DFT results

calcium dihydride in Fm-3m
functional: r2SCAN+D3(BJ)
B<sub>0</sub>: 46 GPa

Pb<sub>2</sub>BiTaO<sub>6</sub> in Amm2
functional: DFT-PBEsol
V/N: 16.6 Å3/atom

NaAsSe<sub>2</sub> in Cm
functional: PET-OMAD-S (machine-learned potential)
V/N: 24.1 Å3/atom
expt.: NaAsSe2 (Pc): volume = 25.47 Å³/atom (100 K, diffraction)

MoSeTe in P-6m2
functional: MACE-MPA-0+D3(BJ) (machine-learned potential)
Voigt–Reuss–Hill shear modulus: 26.38 GPa
VRH Young's modulus: 66.94 GPa
stiffness matrix element C11: 134.0 GPa
stiffness matrix element C12: 33.78 GPa
stiffness matrix element C13: 19.25 GPa
stiffness matrix element C33: 59.70 GPa